| Formula | Space group | System | Theory | Remark | Result | measured |
|---|---|---|---|---|---|---|
| Hg4SSe2Te | P3m1, no. 156 | - | CAM-B3LYP | - | calculated band gap 1.28 eV | - |
| Cu2NiSiO4 | P2/m, no. 10 | -0.8% uniaxial strain along [001] | PBEsol | - | lowest optical phonon frequency at Γ (imaginary shown as negative) 84.07 cm^-1 | - |
| vanadium aluminium carbide | R-3m, no. 166 | - | PBEsol | - | c-axis Drude plasma frequency 3.793 eV; ρ × λ (directional average) 11.04 10⁻¹⁶ Ω m²; ρλ figure of merit for basal-plane transport 11.10 10⁻¹⁶ Ω m²; ρλ along the c-axis 10.92 10⁻¹⁶ Ω m²; E − E(P63/mmc) 91.81 meV per atom; Poisson's ratio ν_H in the Hill approximation 0.310 | V2AlC (211 MAX phase, P63/mmc): Poisson's ratio 0.2 |
| RbLuSe2 | R-3m | - | PBEsol | - | ρ_calc 6.084 g/cc; mean nearest-neighbour distance 2.954 Å; cell length a 4.097 Å; c-axis lattice parameter 23.56 Å; average distance from the Lu site to its 6 nearest neighbors 2.815 Å | a = 4.129, c = 23.614 Å (153 K, X-ray diffraction) |
| K2NaSc3Se6 | Cm, no. 8 | - | r2SCAN | doubtful | conduction-band effective mass 0.85 m0 | - |
| MoZrCrRu | P4mm, no. 99 | - | HSE06 | - | calculated band gap 0.00 eV | - |
| BiSb3O8 | C2, no. 5 | - | r2SCAN+D3(BJ)-ATM | doubtful: it includes the strain energy of another functional's geometry | ΔE_mix vs. C2/c BiO2 and C2/c SbO2 -116.7 meV per atom | - |
| Nb2CuCS2 | P3m1, no. 156 | - | HSE06 | without LO-TO splitting | highest Γ-point phonon frequency 646 cm^-1 | - |
| La2AuCu | Fm-3m, no. 225 | - | BEEF-vdW | - | bulk modulus K 57 GPa | - |
| YTiIr2Al | I-4m2, no. 119 | - | AM05 | - | enthalpy of formation -0.81 eV/atom | - |
| MgScZr2 | Pmm2, no. 25 | - | r2SCAN | - | enthalpy of formation 0.02 eV/atom | - |
| In3AlAs4 | R3m, no. 160 | - | HSE06 | - | enthalpy of formation -0.41 eV/atom | - |